First-principles data

Crystal & Space group & Case & Functional & Volume [Å³ per atom] & measured \\
\hline
cubic SrPt$_{2}$ & Fd-3m, #227 & - & r²SCAN & 20 & - \\
monoclinic Zr$_{3}$Po$_{3}$Cl$_{14}$ & P2, #3 & - & HSE06+D3 & 29 & - \\
zircon-type LuVO4 & I41/amd & - & r²SCAN & 13 & volume 12.80 Å³/atom (298 K, diffraction) \\
tetragonal MgHgSn$_{2}$S$_{4}$ & I-42m, #121 & - & r²SCAN & 22 & - \\
trigonal Mg$_{5}$Ti$_{2}$Si$_{2}$C & P-3m1, #164 & - & r²SCAN & 18 & - \\
tetragonal Ca$_{4}$Ni$_{5}$N$_{5}$ & P4/m, #83 & - & r2SCAN+rVV10 & 16 & - \\
hexagonal BaPt$_{5}$ & P6/mmm, #191 & - & r²SCAN & 19 & - \\
SrZnVN3 & Cc & - & BEEF-vdW & 14 & - \\
cubic LiTiPd$_{2}$ & Fm-3m, #225 & - & r²SCAN & 14 & - \\
orthorhombic zirconium diarsenide & Pnma, #62 & - & r2SCAN+rVV10 & 19 & volume 18.87 Å³/atom (diffraction) \\
orthorhombic LiSrP & Pnma, #62 & - & GGA-PBEsol & 21 & - \\
hexagonal LiGeCl$_{3}$ & P6$_{3}$, #173 & - & r²SCAN & 25 & - \\
orthorhombic NiPdH$_{2}$ & Fdd2, #43 & - & r²SCAN & 8 & - \\
SrAuCd & Pnma & - & r²SCAN & 26 & - \\
rhombohedral ordered K$_{2}$Se$_{0.5}$S$_{0.5}$ & R-3m, #166 & - & r²SCAN & 36 & - \\
Ga2SiAsSe2 & P3m1 & - & r2SCAN+rVV10 & 24 & - \\
trigonal BiSnBr & P3m1, #156 & - & optB86b-vdW & 39 & - \\
LiPO3 & Cc & - & r2SCAN+rVV10 & 14 & LiPO3 (P21/c): volume 11.91 Å³/atom (diffraction) \\
ZnBe4Se5 & Imm2 & - & r²SCAN & 18 & - \\
rhombohedral CsIn$_{6}$Sn & R-3m, #166 & - & r²SCAN & 34 & - \\
NaYI3 & P-6c2 & - & r2SCAN+rVV10 & 36 & - \\
orthorhombic CsNb$_{2}$HO$_{5}$ & Pna2$_{1}$, #33 & treated as non-magnetic & r²SCAN & 16 & - \\
triclinic Sc$_{16}$O$_{21}$ & P-1, #2 & - & r²SCAN & 13 & - \\
LiPbLaSe3 & Imm2 & - & r2SCAN+rVV10 & 27 & - \\
orthorhombic Ca$_{2}$CdAs$_{2}$ & Cmc2$_{1}$, #36 & - & r2SCAN+rVV10 & 25 & volume 25.44 Å³/atom (296 K, diffraction) \\
tetragonal KAlGe & P4/nmm, #129 & - & r2SCAN+rVV10 & 25 & - \\
monoclinic LaCd$_{2}$SbO$_{6}$ & Cm, #8 & - & HSE06 & 13 & - \\
orthorhombic CaNi$_{2}$Si & Cmcm, #63 & - & r²SCAN & 17 & CaNi2Si (P63/mmc): volume 17.16 Å³/atom (diffraction) \\
tetragonal GaHf$_{2}$SbTe$_{2}$ & P-4m2, #115 & - & r2SCAN+rVV10 & 22 & - \\
tetragonal TlBi & P4/mmm, #123 & - & r2SCAN+rVV10 & 31 & - \\
orthorhombic niobium oxynitride & Pmmn, #59 & - & r2SCAN+D4 & 12 & NbON (P21/c): volume 10.65 Å³/atom (diffraction) \\
trigonal Th$_{2}$N$_{2}$S & P-3m1, #164 & - & r²SCAN & 19 & - \\